Calculated properties

crystal & space group & functional & remark & result & observed \\
\hline
Aurivillius-phase strontium bismuth niobate & Cmc2₁, no. 36 & DFT (PBEsol) & - & cell parameter a 24.869 Å; lattice parameter b 5.543 Å; c-axis lattice parameter 5.554 Å & a = 25, b = 5.506, c = 5.506 Å (diffraction, on the paper's own axes) \\
L12 ScAl3 & Pm-3m & r2SCAN+rVV10 & - & cell parameter a 4.080 Å & a = 4.1 Å (Cu3Au type) \\
MnP-type iridium monosilicide & Pnma, no. 62 & RPBE & - & cell parameter a 5.596 Å; lattice parameter b 3.289 Å; c-axis lattice parameter 6.338 Å & a = 5.546 Å (powder, on the paper's own axes) \\
rock-salt rubidium bromide & - & revPBE & - & cell parameter a 7.216 Å & a = 6.85 Å \\
molybdenum & Im3̄m, no. 229 & HSE06+D3 & - & cell parameter a 3.099 Å & a = 3.147 Å (bcc, high-purity compact metal) \\
IrCr₃ & Pm3̄n, no. 223 & DFT (PBE) & - & cell parameter a 4.670 Å & a = 4.668 Å (A15) \\
C15 Co₂Hf & - & DFT (r2SCAN) & - & cell parameter a 6.890 Å & a = 6.896 Å (C15, 298 K) \\
trippkeite copper(II) metaarsenite & - & vdW-DF-cx & - & cell parameter a 8.617 Å; c-axis lattice parameter 5.561 Å & a = 8.592, c = 5.573 Å (trippkeite) \\
defect chalcopyrite zinc gallium selenide & - & BEEF-vdW & - & cell parameter a 5.663 Å; c-axis lattice parameter 11.131 Å & a = 5.496, c = 10.99 Å (defect chalcopyrite, 298 K, structure assignment uncertain) \\
cubic Laves phase Pt₂Ho & - & revPBE & - & cell parameter a 7.710 Å & a = 7.591 Å (diffraction) \\
chalcopyrite zinc tin arsenide & - & rVV10 & - & cell parameter a 5.969 Å; c-axis lattice parameter 12.006 Å & a = 5.851, c = 11.703 Å (experimental value quoted from earlier work) \\
δ-tantalum nitride & - & HSE06+D3 & - & cell parameter a 4.340 Å & a = 4.336 Å (δ, NaCl type, 298 K) \\
Co3O4 & Fd-3m & PBE+D3 & D3 may have made this false & cell parameter a 8.057 Å & a = 8.09 Å (H1_1 (spinel type), diffraction) \\
GaNb4S8 & F-43m & revTPSS & - & cell parameter a 9.997 Å & a = 10.02 Å (X-ray diffraction) \\
Ba2InSbSe5 & Cmc21 & DFT (r2SCAN) & - & cell parameter a 4.322 Å; lattice parameter b 19.209 Å; c-axis lattice parameter 13.271 Å & a = 4.305, b = 18.968, c = 13.034 Å (153 K, diffraction, on the paper's own axes) \\
scheelite-type lead molybdate & - & r2SCAN+D4 & - & cell parameter a 5.463 Å; c-axis lattice parameter 12.058 Å & a = 5.432 Å (tetragonal) \\